First-principles data

| formula | space group | case | functional | remark | result | experiment |
|---|---|---|---|---|---|---|
| ordered Na$_{0.4}$Li$_{0.6}$F | I4/mmm | - | PET-MAD-S 1.6 (machine-learned potential) | - | V/N 10.0 A^3/atom | - |
| MgZnGe$_2$O$_6$ | R3 | +1.5% (0001) biaxial strain | rigid-ion Morse (force field) | - | strain energy 6.425 meV/atom; direction-averaged in-plane stress σ$_{ip}$ (positive for tension) 6.851 GPa | - |
| TaCd$_3$ | Pm-3m | -1% (001) biaxial strain | PET-OMat-S (machine-learned potential) | - | strain energy 1.606 meV/atom; direction-averaged in-plane stress σ$_{ip}$ (positive for tension) -1.329 GPa | - |
| YSb | Fm-3m | with the lattice vectors of YAs | PW91 | without LO-TO splitting | highest-frequency Γ mode without LO–TO splitting 221 cm⁻¹ | - |
| Cs2TiCl6 | Fm-3m | at 6 GPa | PET-OMat-S+D3(BJ) (machine-learned potential) | - | V/N 23.9 A^3/atom | Cs2TiCl6 (Fm-3m) at ambient pressure: volume = 29.64 Å³/atom (diffraction) |
| PbZrO$_2$Se | P4/mmm | - | GGA-PBEsol | - | m$_e$* 0.12 m0 | - |
| ordered ZnSe$_{0.5}$Te$_{0.5}$ | P3m1 | under uniaxial strain of +3% in the [0001] direction, other dimensions fixed | LDA | - | calculated minimum direct band gap 0.294 eV | unstrained ZnSe0.5Te0.5 (alloy, F-43m): band gap = 2.3 eV |
| AlInGa2O6 | R3 | on the lattice of ScInGa2O6 | GGA-PBEsol | doubtful | directional harmonic mean hole mass ⟨1/m$_h$*⟩⁻¹ 1.769 m0 | - |